| formula | space group | theory | volume [A^3/atom] | experiment |
|---|---|---|---|---|
| WMoS2Se2 | Pm | rev-vdW-DF2 | 19.6 | - |
| orthorhombic TiGaSb | Fdd2 | LDA | 17.7 | - |
| hexagonal Na4MgInPb2 | P-6m2 | PBE | 30.6 | - |
| monoclinic SnPbSi3Ge5 | Cm | PET-OMAD-S (machine-learned potential) | 24.3 | - |
| monoclinic SnGe2Si21 | Cm | PBEsol | 20.7 | - |
| rhombohedral Nb2CO | R-3m | PBE | 11.6 | - |
| rhombohedral CdHgSSe | R3m | PBEsol | 26.8 | - |
| 15R-ZnS | - | PBE | 20.2 | volume = 19.85 Å³/atom (15-layer polytype, diffraction) |
| monoclinic Na2ZnSnO4 | C2/m | SevenNet-0 (machine-learned potential) | 11.9 | - |
| rhombohedral perovskite LaGaO3 | - | MACE-MPA-0+D3(BJ) (machine-learned potential) | 11.9 | volume = 11.91 Å³/atom (diffraction) |
| HfZrTi6O16 | Pmmm | PBEsol | 10.9 | - |
| Mg3CdO4 | Pm-3m | MACE-MPA-0 (machine-learned potential) | 11.0 | - |